First-principles data

r²SCAN predicts that Ba2 Cu3 Sn5 (Ibam) has a theoretical energy gap of 0.00 eV. HSE gives I2 Pd1 Te1 (P-1) a theoretical energy gap of 0.56 eV. As measured, Cu2V2O7 (C2/c) has a band gap of 2.22 eV (powder, diffuse reflectance). r²SCAN predicts that beta-copper divanadate has a theoretical energy gap of 1.37 eV. HSE gives AlAsO3 (R-3) a theoretical energy gap of 5.24 eV.